Computed values

[PBEsol] wurtzite indium arsenide: lattice parameter along the a axis = 4.289 Å, length of lattice vector c = 7.047 Å, density = 5.614 g cm⁻³, mean nearest-neighbour distance = 2.630 Å, shortest interatomic contact = 2.630 Å; vs measured: a = 4.274 Å (wurtzite); InAs (zincblende, F-43m): density = 5.67 g/cm³ (300 K)
[PBEsol] MnFeGaBi (Pmn21), (100) surface, 8.2 Å film: mean nearest-neighbour distance = 2.504 Å, film thickness t from the outermost nuclear positions = 6.913 Å, shortest interatomic contact = 2.373 Å
[LDA] Ga3PAsSb (#156), neutral antisite As on the P sublattice, 24-atom supercell, referenced to the pure elements: E_f = 0.05 eV
[PBEsol] TaMo3Se8, neutral vacant Se site (site 2 of 4) in a sheet, cell size N_atoms = 36: density of electronic states g(E) within roughly 0.4 eV on either side of the Fermi level = 0.462 states/eV per atom
[PBE] ordered MoSe1.5Te0.5, 2D sheet (remark: doubtful): electron affinity χ = 3.64 eV
[PBEsol] cubic perovskite lithium barium hydride, neutral vacant Li site, cell size N_atoms = 40: average nearest-neighbor outward relaxation at the defect site = 0.114 Å, max. displacement of host atoms = 0.114 Å
[MS2] CaSnPb2 (P4/mmm), Sr substituting for Ca, 25% Sr: density of electronic states g(E) within roughly 0.4 eV on either side of the Fermi level = 0.423 states/eV per atom
[r²SCAN+SOC] Hg3Zn3Se3Te2S (#157), neutral vacant Se site, 36-atom supercell, referenced to the pure elements (remark: doubtful: it includes the strain energy of another functional's geometry): E_f = 1.56 eV
[PET-OMat-S (machine-learned potential)] AgCuAl (#12): cell volume per atom = 15.1 Å³ per atom
[PBEsol] PtNiGeSi (#31), (100) surface plane, film 3.5 angstroms in thickness: work function Φ = 4.86 eV
[revPBE] ordered Hf0.5Ti0.5O2 (#18) (remark: doubtful: it includes the strain energy of another functional's geometry): E_f = -3.11 eV/atom; vs measured: HfTiO4 (orthorhombic alpha-PbO2 type, disordered, Pbcn): formation enthalpy = -2034 kJ/mol (powder, 298 K, oxide-melt solution calorimetry with tabulated oxide enthalpies)
[PBEsol] ordered Sn0.5Ge0.5Sb (#122): density of electronic states g(E) within roughly 0.2 eV on either side of the Fermi level = 0.521 states/eV per atom